Simulation summary

Crystal; Space group; System; Functional; Remark; Result; experiment
BiGaTe2; R3m; -; r2SCAN+rVV10; -; calculated E_g^dir 0.85 eV; -
MgZrN2; I41/amd; -; r2SCAN+rVV10; -; "degree of elongation of the equilibrium particle shape 1; Wulff shape flatness 1.007; area fraction of the dominant facet family in the Wulff shape 39 %; ⟨γ⟩_Wulff 1.58 J/m^2; nanoparticle formation energy (size 5 nm) -1.514 eV atom⁻¹; sphericity of the Wulff shape 0.85"; -
LaNiSi3; I4mm; -; r²SCAN; -; "shear modulus of elasticity 73 GPa; Young's modulus of elasticity 181 GPa"; -
MgCdZn2S4; Pc; -; r²SCAN; -; calculated energy gap 2.71 eV; -
Rh2Bi3; P63/mmc; (10-10) facet; r²SCAN; -; workfunction 4.12 eV; -
Heusler Ni2ZrGa; Fm-3m; (110) surface; RPBE; -; DFT-RPBE adsorption energy E_ads of N -1.53 eV; -
Sc4In2O9; P-3c1; (0001) facet; the study of adsorption in HSE06+D4 (starting from r2SCAN's structures); -; F* adsorption energy ΔE_ads (hybrid DFT, HSE06+D4) 0.945 eV; -
Pd3Se4; Cmcm; -; r²SCAN; -; total magnetic moment per atom 0.00 μB per atom; -
YPdCu; Cmcm; -; r²SCAN; -; ΔH_f -0.59 eV atom⁻¹; -
Ba2Ga3Ge; Fmmm; -; r2SCAN+rVV10; 81% if the elements aren't told apart; area fraction of the dominant facet family in the Wulff shape 57 %; -
MnSb2Se4; R-3m; -; r2SCAN+rVV10; -; ΔH_f -0.45 eV atom⁻¹; -
Ni5GaAl2; Cmmm; -; r²SCAN; -; "shear modulus of elasticity 84 GPa; Young's modulus of elasticity 218 GPa"; -
HgPb26; Fm-3m; -; r²SCAN; -; "mass per unit volume 11.11 g/cc; energy above the convex hull of competing phases 0 meV/atom; atomization energy per atom 2.73 eV atom⁻¹; Fermi-level density of states 0.42 per eV per atom"; -
ordered CdTe0.8Se0.2; I-4; -; r2SCAN+rVV10; -; total magnetic moment per atom 0.00 μB per atom; -
Cu10Sn3; P63/m; -; r2SCAN+rVV10; -; "shear modulus of elasticity 52 GPa; Young's modulus of elasticity 139 GPa"; -
MoSe; P63/m; -; r²SCAN; -; ΔH_f -0.50 eV atom⁻¹; Mo6Se6 (phase not stated): formation enthalpy -478.4 kJ/mol (298 K, fluorine combustion calorimetry)
TaNb2Ru3; Pmma; (001) surface; r²SCAN; -; workfunction 4.47 eV; -
Mn4Rh2As3; Amm2; -; r²SCAN; -; "largest atomic magnetic moment 4.01 Bohr magnetons; saturation magnetic polarisation J_s 0.73 T; unsigned degree of spin polarisation at E_F 24 %; magnetic energy difference ΔE = E_other − E_FM (lowest-energy other order) -88 meV per magnetic atom"; -
InGa2P3; Cc; (1 1 -1) facet; r²SCAN; may be polar; γ_surf 1.01 J/m^2; -
Ba3Si6O9N4; P3; -; r²SCAN; -; "hole polaron level above the VBM 1.63 eV; self-trapping energy E_ST of a hole 0.64 eV; O-centered hole polaron level depth 0.00 eV"; -
Y2Sc2O; P4/mmm; (1 1 1) facet; r2SCAN+rVV10; -; workfunction 3.69 eV; -
Ti27BN27; R3m; no spin; r²SCAN; -; "mass per unit volume 5.32 g/cc; atomization energy per atom 6.57 eV atom⁻¹; Fermi-level density of states 0.411 per eV per atom"; -
Cs16Ag8LaSc7Br48; Fm-3m; -; HSEsol; -; calculated energy gap 3.99 eV; -
Sr3Ga2N4; Pnna; -; the study of doping limits (r2SCAN, against HSE06's band edges); -; "depth of the n-type pinning level below the bottom of the conduction band -0.01 eV; E_pin(p-type) − E_VBM 1.00 eV"; -
orthorhombic BaCu2S2; -; -; HSE06 with spin-orbit coupling where it matters, at 300 K; -; hole density-of-states effective mass (HSE06) 0.84 mₑ; -
Hf3SiO8; I-42m; -; HSE06; -; calculated energy gap 6.31 eV; -
SmRh4Sn6; I-42m; -; r²SCAN; -; average vacancy-set energy 0.97 eV; -
Tm3RhGe2; Pnma; -; r²SCAN; -; "degree of elongation of the equilibrium particle shape 1.08; Wulff shape flatness 1.118; area fraction of the dominant facet family in the Wulff shape 37 %; ⟨γ⟩_Wulff 1.26 J/m^2; nanoparticle formation energy (size 5 nm) -0.778 eV atom⁻¹; sphericity of the Wulff shape 0.93"; -
Be2SnGeP4; I-4; In_Sn; a hydrogen-like model (on r2SCAN's band mass); a hydrogen-like estimate; "acceptor ionisation energy (E_A − E_V) 0.04 eV; depth of the defect's deepest level from the nearer band edge 0.04 eV"; -
Li16Tl15Zn16CrS32; P1; -; r²SCAN; -; mean atomic volume 20.9 Å³ per atom; -
La6Sn3O2; Cmmm; (101) surface; r²SCAN; -; γ_surf 0.62 J/m^2; -
CaCrO4·H2O; Pbca; -; r²SCAN; -; mean atomic volume 11.3 Å³ per atom; volume 11.57 Å³/atom (diffraction)